compound & symmetry & system & method & remark & result & experimental value \\
\hline
LiH4WNS4 & I-4 & - & DFT-LDA & - & heat of formation -0.67 eV/atom & - \\
NbNi3 & Pmmn & -1.6% biaxial strain in the (010) plane & PET-OMat-S (machine-learned potential) & without LO-TO splitting & top zone-centre optical mode 279 cm^-1 & - \\
In3TeIS & P3m1 & - & DFT (PBEsol) & without LO-TO splitting & top zone-centre optical mode 142 cm^-1 & - \\
ZrMnZn4 & F-43m & - & r2SCAN+rVV10 & - & average DOS within approximately ±0.2 eV of the Fermi level 0.435 states/eV per atom; spin polarization ratio near the Fermi energy -39.21 %; largest atomic spin magnetic moment 3.357 μ_B & - \\
tetragonal ordered Ti$_{0.8}$Zr$_{0.2}$ & I4/m, tetragonal & - & DFT (PBEsol) & - & resistivity–mean free path product in the basal plane 11.05 10⁻¹⁶ Ω m²; c-axis resistivity–mean free path product 11.20 10⁻¹⁶ Ω m²; isotropic Poisson ratio (VRH) 0.350; longitudinal sound speed in the polycrystalline material 5.457 km/s; transverse sound velocity v$_t$ of the polycrystalline aggregate 2.624 km/s; Debye temperature derived from elastic moduli 336.6 K & - \\
monoclinic ordered AlP$_{0.25}$As$_{0.75}$ & Pm, monoclinic & - & PET-OMAD-S (machine-learned potential) & - & Hill shear modulus 36.48 GPa; Young's modulus (Voigt–Reuss–Hill average) 93.42 GPa; isotropic Poisson ratio (VRH) 0.280; hardness (Vickers, empirical estimate) 5.509 GPa; longitudinal sound speed in the polycrystalline material 5.936 km/s; transverse sound velocity v$_t$ of the polycrystalline aggregate 3.280 km/s & - \\
monoclinic Ga$_3$SeS & P2/m, monoclinic & - & HSE06 hybrid DFT & - & theoretical energy band gap 0.00 eV & - \\
hexagonal Ni$_3$In$_2$Ge & P6/mmm, hexagonal & biaxial ε$_∥$ = -0.8%, (11$\bar{2}$0) plane & HSE06 hybrid DFT & - & theoretical energy band gap 0.00 eV & - \\
BFCl2 & Cmcm & - & TASK & - & theoretical energy band gap 7.22 eV & - \\
BaSrO4 & Cmmm & +1% biaxial strain in the (100) plane & r2SCAN meta-GGA & - & cell parameter a 5.193 Å; cell parameter along the b axis 6.830 Å; unit-cell parameter c 5.273 Å; calculated density 5.130 g/cm^3; average distance from each atom to its closest neighbor 1.882 Å; shortest Sr–neighbor distance in the first coordination shell 2.668 Å & - \\
tetragonal RbKAu$_2$C$_4$ & P$\bar{4}$m2, tetragonal & - & r2SCAN meta-GGA & - & calculated density 4.583 g/cm^3; average distance from each atom to its closest neighbor 1.929 Å; cell parameter a 5.158 Å; unit-cell parameter c 7.715 Å; average distance d$_{avg}$ from K to the 8 nearest atoms 3.201 Å; average distance d$_{avg}$ from Rb to the 8 nearest atoms 3.361 Å & - \\
Sc6Al2O & Fm-3m & - & MACE-MPA-0 (machine-learned potential) & without LO-TO splitting & top zone-centre optical mode 399 cm^-1 & - \\
rhombohedral Zr$_2$RuCo$_3$ & R$\bar{3}$m, rhombohedral & - & MACE-MPA-0 (machine-learned potential) & - & bulk modulus K 172 GPa & - \\
monoclinic RbKTl$_2$BrCl$_3$ & Pm, monoclinic & - & r2SCAN meta-GGA & - & maximum zone-centre phonon frequency ω$_{max}$ of the modelled cell 146.5 cm^-1; mixing energy relative to RbKTl$_2$Cl$_4$ and RbKTl$_2$Br$_4$ in the P2/m structure 1.538 meV atom⁻¹ & - \\
tetragonal WNi$_3$Cu$_2$ & P4/mmm, tetragonal & same cell size and shape as WNi$_3$Zn$_2$ & HSE06 hybrid DFT & - & theoretical energy band gap 0.00 eV & - \\
AlGaCO & Pmm2 & - & DFT-LDA & - & maximum zone-centre phonon frequency ω$_{max}$ of the modelled cell 820.0 cm^-1; mixing energy relative to Al$_2$CO and Ga$_2$CO in the P$\bar{4}$m2 structure -16.33 meV atom⁻¹ & - \\
rhombohedral PbAl$_2$HfSe$_6$ & R$\bar{3}$, rhombohedral & - & r2SCAN meta-GGA & - & calculated density 5.679 g/cm^3; average distance from each atom to its closest neighbor 2.618 Å; cell parameter a 6.506 Å; unit-cell parameter c 21.86 Å; average distance d$_{avg}$ from Al to the 3 nearest atoms 2.558 Å & - \\
cubic Y$_6$Al$_2$N & Fm$\bar{3}$m, cubic & - & PET-OMAD-S (machine-learned potential) & without LO-TO splitting & top zone-centre optical mode 403 cm^-1 & - \\
hexagonal LiBa$_2$CuP$_2$ & P$\bar{6}$m2, hexagonal & - & DFT (PBEsol) & without LO-TO splitting & top zone-centre optical mode 428 cm^-1 & - \\
tetragonal Ba$_3$Sc$_2$O$_6$ & I4/mmm, tetragonal & - & r2SCAN meta-GGA & - & heat of formation -3.33 eV/atom & - \\
rhombohedral In$_2$PbBr$_6$ & R3, rhombohedral & - & r2SCAN meta-GGA & - & electron band mass 0.99 m₀ & - \\
Zr3ScIn2Al2 & I4mm & - & MS-B86bl & - & average DOS within approximately ±0.4 eV of the Fermi level 0.729 states/eV per atom; mixing energy relative to Zr$_2$InAl and Sc$_2$InAl in the P4/mmm structure 13.76 meV atom⁻¹ & - \\
orthorhombic GeSi$_5$ & Cmc2$_1$, orthorhombic & - & HSEsol & - & theoretical direct gap E$_g$,dir 1.020 eV & - \\
TiAl3-type TaPd$_3$ & - & +3.6% [100] uniaxial strain & DFT (PBEsol) & without LO-TO splitting & top zone-centre optical mode 210 cm^-1 & - \\
tetragonal RhPt$_2$Sn & P4/mmm, tetragonal & +2.4% [110] uniaxial strain & r2SCAN-L & - & average DOS within approximately ±0.2 eV of the Fermi level 0.690 states/eV per atom; mean Fermi speed 2.811 10⁵ m/s & - \\
hexagonal CsTlY$_2$Se$_4$ & P$\bar{6}$m2, hexagonal & - & r2SCAN meta-GGA & - & theoretical energy band gap 1.96 eV & - \\
orthorhombic Ge$_2$Si & Imma, orthorhombic & - & r2SCAN meta-GGA & - & heat of formation 0.01 eV/atom & - \\
trigonal Cd$_2$HgZnSe$_4$ & P3m1, trigonal & - & Stillinger-Weber (force field) & - & bulk modulus K 56 GPa & - \\
orthorhombic CsMgAuSe$_2$ & Cmme, orthorhombic & same cell size and shape as CsMgAuTe$_2$ & HSE06 hybrid DFT & - & theoretical direct gap E$_g$,dir 2.945 eV & - \\
LiCaN & P42/mmc & - & N12-SX & - & theoretical direct gap E$_g$,dir 2.402 eV & - \\
hexagonal InGaO$_3$ & - & - & HISS & - & theoretical direct gap E$_g$,dir 4.598 eV & InGaO3 (β-Ga2O3 type, C2/m): band gap 3.3 eV (approximate) \\
monoclinic TiAl (titanium monoaluminide) & P2$_1$/m, monoclinic & - & HSE06 hybrid DFT & - & theoretical energy band gap 0.00 eV & TiAl (P4/mmm): band gap 0 eV (metallic, no gap) \\